Computed values

Within WC, TiSi2-type RuAl2 (remark: doubtful: the gap is so narrow that the bands may be crossed or inverted) is found to have a computed smallest direct gap of 1.228 eV.
In experiments on CuGaO2 (Pna21), the optical gap is 1.47 eV (at an unstated temperature, by diffuse reflectance, on a powder). Within GW (G0W0 from PBE), delafossite copper gallium oxide is found to have a computed smallest direct gap of 3.049 eV.